Computed values

Compound & Symmetry & Case & Functional & Remark & Result & measured \\
\hline
cubic Laves phase NdIr$_{2}$ & - & - & MS2 & - & formation energy per atom -0.66 eV per atom & formation enthalpy = -203 kJ/mol (give or take 0.016, by direct synthesis calorimetry) \\
tetragonal BaC2 & I4/mmm & - & DFT-HSE06 & - & formation energy per atom 0.03 eV per atom & formation enthalpy = -74.057 kJ/mol (298 K) \\
iseite (Mn$_{2}$Mo$_{3}$O$_{8}$) & - & - & HSEsol & - & theoretical direct band gap 2.56 eV & - \\
Nb5Ga3 & I4/mcm & - & LAK & - & unit-cell edge length a 10.457 Å; c-axis lattice parameter 5.133 Å & a = 10.301, c = 5.06 Å (diffraction) \\
tetragonal ErAu$_{2}$ & I4/mmm, tetragonal & - & r2SCAN+D3 & - & formation energy per atom -0.96 eV per atom & - \\
SrB4O7 & Pmn21 & - & optB86b-vdW & - & average volume per atom 8.4 Å3/atom & volume = 8.37 Å³/atom (diffraction) \\
orthorhombic BaBr2 & Pnma & - & HSEsol & - & unit-cell edge length a 8.185 Å; unit-cell parameter b 4.924 Å; c-axis lattice parameter 9.832 Å & a = 8.276, b = 4.956, c = 9.919 Å (diffraction, on the paper's own axes) \\
triclinic zinc molybdate & - & - & r2SCANh & - & theoretical direct band gap 4.95 eV & optical gap = 3.96 eV (roughly, as the cut-off of a 2 mm thickness, at an unstated temperature, by optical transmission, on a single crystal) \\
hexagonal Zr$_{5}$Ge$_{3}$ & P6$_{3}$/mcm, hexagonal & - & HSE06+D3 & - & formation energy per atom -1.00 eV per atom & - \\
ilmenite cobalt(II) titanate & - & - & revTPSS & - & formation energy per atom -2.15 eV per atom & formation enthalpy = -1208 kJ/mol (298 K, Kubaschewski's thermochemical tables) \\
rock-salt EuS & Fm-3m & - & r2SCAN0 & - & spin moment per Eu atom 6.91 μB & - \\
ilmenite nickel(II) titanate & - & - & r2SCANh & - & unit-cell edge length a 5.015 Å; c-axis lattice parameter 13.734 Å & a = 5.031, c = 13.788 Å (ilmenite, 298 K) \\
scheelite-type sodium periodate & I4$_{1}$/a, tetragonal & - & HSE06+D3 & - & ε$_{∞}$ 2.85 & - \\
rhombohedral Sn$_{4}$As$_{3}$ & R-3m, rhombohedral & - & r2SCANh & - & formation energy per atom -0.02 eV per atom & - \\
Sr2SnSe5 & P21212 & on the r2SCAN+rVV10 structure & DFT-HSE06 & - & theoretical bandgap energy 1.75 eV & - \\
triclinic Tl$_{4}$Ta$_{2}$S$_{11}$ & P-1, triclinic & - & HSE06+D3 & - & formation energy per atom -0.61 eV per atom & - \\
CsCl-type TlBr & Pm-3m & - & DFT-r2SCAN & - & formation energy per atom -0.98 eV per atom & formation enthalpy = -41.2 kcal/mol (298 K) \\
Bi2MnTe4 & R-3m & - & r2SCANh, Reuss's bound, as under hydrostatic pressure & - & incompressibility 19 GPa & - \\
α-TiPt & - & - & BEEF-vdW & - & average volume per atom 15.8 Å3/atom & TiPt (Pm-3m): volume = 16.26 Å³/atom (diffraction) \\
B1 magnesia & - & - & r2SCAN+rVV10 & - & incompressibility 170 GPa & bulk modulus = 162 GPa (300 K) \\
rock-salt thorium mononitride & - & - & optB88-vdW & - & unit-cell edge length a 5.179 Å & a = 5.159 Å (NaCl type, 298 K, melted, up to 1.2% oxygen impurity, Debye-Scherrer X-ray diffraction) \\
CsB3O5 & P212121 & - & LAK & - & formation energy per atom -2.57 eV per atom & - \\
rhombohedral chromium trifluoride & R-3c, rhombohedral & - & PET-OMATPES (a learned potential that was trained on r2SCAN), at its own relaxed structure and not DFT's & - & formation energy per atom -3.14 eV per atom & formation enthalpy = -1159 kJ/mol (298 K) \\
NaCl-type indium monotelluride & - & - & vdW-DF-cx & - & average volume per atom 29.6 Å3/atom & volume = 29.22 Å³/atom (diffraction) \\
KClO4 & Pnma & - & DFT (LDA) & - & unit-cell edge length a 8.503 Å; unit-cell parameter b 5.450 Å; c-axis lattice parameter 6.999 Å & a = 8.82 Å (oP24, on the paper's own axes) \\
orthorhombic barium manganese fluoride & Cmc2$_{1}$, orthorhombic & - & HSE06+D3 & - & G$_{iso}$ 24.1 GPa; isotropic Young's modulus 63.5 GPa; isotropic Poisson's ratio 0.319; C11 143 GPa; C12 39.4 GPa; C13 59.8 GPa & - \\
spinel cobalt chromite & Fd-3m, cubic & - & revPBE & - & average volume per atom 10.7 Å3/atom & volume = 10.34 Å³/atom (diffraction) \\
tetragonal zinc indium telluride & I-4, tetragonal & - & LAK & - & formation energy per atom -0.55 eV per atom & - \\
SrSeO4 & P21/c & - & rev-vdW-DF2 & - & theoretical bandgap energy 3.58 eV & - \\
rutile titania & P4$_{2}$/mnm, tetragonal & - & PBE+D3 & - & C33 484 GPa; C44 118 GPa; C66 226 GPa & C33 = 480 GPa (rutile, 298 K), C44 = 123.9 GPa (rutile, single crystal), C66 = 194 GPa (rutile, single crystal, 293 K) \\
CeMoO4Cl & Pc & - & r2SCAN+D3 & D3 may have made this false & formation energy per atom -2.75 eV per atom & - \\
spinel zinc thiochromite & Fd-3m, cubic & - & B3LYP & - & formation energy per atom -1.09 eV per atom & - \\